Calculated properties

LDA predicts that Sn2Ge3C [Imm2] has a DOS within ~0.2 eV of EF of 0.092 states/eV per atom.
r2SCAN gives Ba2 O6 Sr1 W1 [Fm-3m] (fixed Ba2SrSeO6 cell) a lowest optical-branch frequency at the BZ center (negative for an imaginary mode) of -159.2 cm⁻¹, an orientationally averaged electronic relative permittivity εr,∞ of 4.185, a directionally averaged long-wavelength refractive index of 2.046 and a birefringence (ne − no) of 0.000.
Measurements on MoNi3 (Pmmn) find a volume of 11.90 Å³/atom (diffraction). PBEsol predicts that γ-MoNi3 has a V/N of 11.4 Å^3/atom.
B1WC gives Sr4YSc7O16 [Pm] (at 4 GPa) a theoretical band gap of 4.95 eV.
r2SCAN gives SrNi2Si2 [I4/mmm] (remark: without LO-TO splitting) a highest phonon wavenumber at q = 0 (without LO–TO splitting) of 354 cm⁻¹.
PET-MAD-S 1.6 (machine-learned potential) gives Cu1 In2 Ir1 [Pmmm] a V/N of 16.6 Å^3/atom.
PBEsol predicts that Ac1 Rb1 S2 [P6_3/mmc] has a V/N of 31.9 Å^3/atom.
r2SCAN+SOC predicts that B1 In3 N1 Sb3 [R3m] has a V/N of 25.2 Å^3/atom.
r2SCAN predicts that Nb2 Se5 [C2/c] has a formation enthalpy of -0.67 eV/atom.
PET-OMat-S (machine-learned potential) gives HgRhF6 [R-3] a V/N of 15.0 Å^3/atom.
r2SCAN predicts that C49 titanium disilicide [Cmcm] has a lowest optical-branch frequency at the BZ center (negative for an imaginary mode) of 199.0 cm⁻¹.
In the lab, unstrained SiO2 (P41212) shows a volume of 14.35 Å³/atom (diffraction). non-SCC DFTB (tight binding) predicts that α-cristobalite silicon dioxide [P4_12_12] (+0.5% equibiaxial strain in (001)) has a V/N of 13.7 Å^3/atom.
TM gives O2 S2 Sb4 Se1 Te1 [Cm] (+2% uniaxial deformation along [010]) a theoretical band gap of 0.87 eV.
r2SCAN predicts that K2 Pd1 Se2 [Cmc2_1] (fixed K2PdS2 cell) (remark: without LO-TO splitting) has a highest phonon wavenumber at q = 0 (without LO–TO splitting) of 257 cm⁻¹.
r2SCAN gives Ag2 Cd1 Hf1 Se2 Te2 [Fmm2] (remark: doubtful) an average electron effective mass of 0.70 m_e.
PET-OMAD-S (machine-learned potential) gives Mo1 S1 Se1 [Pnma] a V/N of 16.9 Å^3/atom.